DFT results

According to hybrid DFT (HSE06), Sn₂H₂Cl₄ (P2₁/c) (P = 1.5 GPa) has a calculated VBM–CBM gap of 4.3 eV.

According to HSE06@PBE, chalcopyrite lithium indium telluride (I4̄2d) has a calculated VBM–CBM gap of 2.2 eV. Experiment gives it a band gap of 1.5 eV (tetragonal, direct).

At the AM05 level, MnPt2Sn (Fm-3m) shows a calculated VBM–CBM gap of 0.0 eV.

According to hybrid DFT (HSE06), α-Zn3P2 (P42/nmc) (at 20 GPa) has a calculated VBM–CBM gap of 1.0 eV. Measurements on Zn3P2 (P42/nmc) at ambient pressure find a band gap of 1.5 eV.

At the hybrid DFT (HSE06) level, Mg₅Zn (Amm2) (+3% biaxial strain in (100), no Poisson relaxation) shows a calculated VBM–CBM gap of 0.0 eV.

At the hybrid DFT (HSE06) level, Ca2ScBiO6 (Fm-3m) shows a calculated VBM–CBM gap of 4.2 eV.

According to r²SCAN+D4, C₂H₆N₁₀O₂ (P1̄) (biaxial ε∥ = -1%, (001) plane) has a calculated VBM–CBM gap of 3.6 eV.

At the hybrid DFT (HSE06) level, ScRhGeAl4 (P4/mmm) shows a calculated VBM–CBM gap of 0.0 eV.

At the B3PW91 level, ScBiTe₃ (P1̄) shows a calculated VBM–CBM gap of 1.9 eV.

According to r²SCAN+rVV10, ZrSSe (Pmn21) has a calculated VBM–CBM gap of 1.0 eV. Experiment gives ZrSSe (alloy, P-3m1) a band gap of 1.32 eV (optical absorption).

According to hybrid DFT (HSE06), Pb₂CdSnTe₄ (R3m) (P = 0.5 GPa) has a calculated VBM–CBM gap of 0.5 eV.

According to DFT (PBEsol), ErAlSi₂ (P3̄m1) has a calculated VBM–CBM gap of 0.0 eV.

According to evGW0@r²SCAN, GaAl₃BP₅ (R3m) (biaxial ε∥ = -0.5%, (101̄0) plane) has a calculated VBM–CBM gap of 2.1 eV.

According to hybrid DFT (HSE06), HfNbZrS₆ (R3) has a calculated VBM–CBM gap of 0.0 eV.

At the GW (G0W0 from r²SCAN) level, Mg₃HgZn₂S₆ (P1) (P1-type order, 47% pairs of dissimilar atoms) shows a calculated VBM–CBM gap of 3.5 eV.

According to DFT (r2SCAN), Li₃CuF₆ (R3) (remark: doubtful: the cells may be in different spin or electronic states, so their differences needn't come from the stated change) has a calculated VBM–CBM gap of 2.0 eV.

According to DFT (r2SCAN), ZnSnGePAs (P1) has a calculated VBM–CBM gap of 0.2 eV.

According to DFT (r2SCAN), Na2AlVO4 (P2/m) (remark: not the ground state) has a calculated VBM–CBM gap of 0.0 eV.

At the hybrid DFT (HSE06) level, SiGe₇ (P4̄m2) shows a calculated VBM–CBM gap of 0.8 eV.

According to HISS, Ta₂Nb₃Ti₂ (R3̄m) has a calculated VBM–CBM gap of 0.0 eV.

According to DFT (PBEsol), TiNb₁₁ (Immm) has a calculated VBM–CBM gap of 0.0 eV.

According to hybrid DFT (HSE06), Sc₅Ag₄Zn (P4/mmm) (uniaxially strained by -1.5% along [110]) has a calculated VBM–CBM gap of 0.0 eV.

According to DFT (LDA), C6H15Cl3CuN2O (Pna21) (at 1 GPa) (remark: doubtful: the run may have ended in a false, metastable or unconverged electronic or spin state) has a calculated VBM–CBM gap of 0.0 eV.

At the optB86b-vdW level, Sr₂TiOsO₆ (Fm3̄m) shows a calculated VBM–CBM gap of 0.0 eV.

At the hybrid DFT (HSE06) level, MgZn₄O₅ (Immm) (+2% biaxial strain in (001), no Poisson relaxation) shows a calculated VBM–CBM gap of 2.8 eV. In the lab, Zn0.8Mg0.2O (alloy, wurtzite, P63mc) shows an optical gap of 3.75 eV (film, 300 K, nominal composition, Mg fraction 0.1725 by EDX, Tauc plot of absorption).

According to DFT (PBEsol), PdPt₂NiGe₂ (P3m1) has a calculated VBM–CBM gap of 0.0 eV.

According to rev-vdW-DF2, TiNbS (P4/nmm) has a calculated VBM–CBM gap of 0.0 eV.

At the r²SCAN+rVV10 level, Sc₂CoGa (P4/mmm) shows a calculated VBM–CBM gap of 0.0 eV.

At the GFN1-xTB (tight binding) level, InB₅P₃As₃ (Cm) (under +3% shear between [100] and [010]) (remark: doubtful: it relaxed to a cell whose proportions differ from the given one's by over 8%) shows a calculated VBM–CBM gap of 0.0 eV.

At the hybrid DFT (HSE06) level, Ni3Ti-type ZrPd₃ shows a calculated VBM–CBM gap of 0.0 eV.

According to rev-vdW-DF2, CSe2 (P42/mnm) (+2.25% shear strain between [110] and [001]) has a calculated VBM–CBM gap of 2.4 eV.

According to hybrid DFT (HSE06), Sc₃AlN₄ (P2/m) has a calculated VBM–CBM gap of 1.3 eV.